First-principles data

LDA gives CuAuNiSn2 (P3m1) a bulk modulus of 128 GPa. In the lab, unstrained MoS2 (2H, P63/mmc) shows a hole mass of 0.8 m_e (in the basal plane, 20 K, ARPES). TASK predicts that rhombohedral molybdenum disulfide (under +2.25% shear between [11-20] and [0001]) has a hole mass (harmonic mean over directions) of 0.733 m_e. rVV10 gives CaPd2GeSi (P4/nmm) a calculated band gap of 0.00 eV. PET-OMat-S (machine-learned potential) gives Zr2IrCo (R-3m) an energy of formation of -0.59 eV per atom. PBEsol+DMFT gives NbBAsO (P4/nmm) a calculated band gap of 0.00 eV. vdW-DF predicts that PmPo (Fm-3m) (remark: without LO-TO splitting) has a top optical phonon of 114 cm⁻¹. PBEsol gives CdGa3 (Cmmm) (remark: doubtful: it relaxed to a cell whose proportions differ from the given one's by over 8%) a density of states within about 0.2 eV of the Fermi level of 0.342 states/eV per atom and a mean Fermi velocity of 12.12 10⁵ m/s. PBEsol gives Fe8Pt6CoPd (P-1) a volume of 13.1 Å³ per atom. HSE06 predicts that Fe5Pt4Ni (P4/mmm) (+0.75% uniaxial deformation along [001]) (remark: doubtful) has an energy relative to the unstrained cell of 0.451 meV/atom. TM predicts that ordered AuIn0.5Ga0.5Te2 (I-42m) has a calculated band gap of 0.00 eV. DD-PBE0 predicts that Ba3GeS4 (P4/mmm) (same cell size and shape as Ba3SnS4) has a calculated smallest direct gap of 1.999 eV. rMS-RPBEl predicts that TiMn2Se6 (P-3m1) has a calculated band gap of 0.00 eV. MACE-MPA-0 (machine-learned potential) gives CuPtO3 (Cmmm) (remark: without LO-TO splitting) a top optical phonon of 519 cm⁻¹. PBEsol predicts that Sr3Fe2CuO8 (Pmmm) has a density of states within about 0.4 eV of the Fermi level of 0.241 states/eV per atom, a spin polarisation near the Fermi level of -36.95 % and a largest spin moment on one atom of 2.703 μB. vdW-DF-cx predicts that Hf2Co3NiSi4 (P-4m2) has a density of states within about 0.2 eV of the Fermi level of 0.688 states/eV per atom, a spin polarisation near the Fermi level of 3.22 % and a largest spin moment on one atom of 0.161 μB. PBEsol gives Zr3Ni4Ge4 (Immm) ((001)-plane biaxial strain: -1.2%) a volume of 14.5 Å³ per atom.